DFT (r2SCAN) run on tungsten dinitride (P-6m2, #187) finished: B_0 = 376 GPa
r²SCAN+rVV10 run on Hg1 Rb2 Se1 (Fm-3m, #225) finished: B_0 = 20 GPa
r²SCAN+U run on Mg4 Ni1 O48 P16 V3 (P-1, #2) finished: B_0 = 68 GPa
r²SCAN+rVV10 run on Hg1 Te3 Zn2 (Cc, #9) finished: B_0 = 49 GPa
DFT (r2SCAN) run on zinc diphosphide (P21/c, #14) finished: B_0 = 78 GPa; vs expt.: ZnP2 (P43212): bulk modulus = 63.6 GPa (by ultrasound, on a single crystal)
DFT (r2SCAN) run on Ga1 O4 Pa1 (P2/c, #13) finished: B_0 = 182 GPa
DFT (r2SCAN) run on Co2TiSi (P4/mmm) finished: B_0 = 197 GPa
r²SCAN+rVV10 run on As2 Cs1 Sc4 Te3 (P-6m2, #187) finished: B_0 = 58 GPa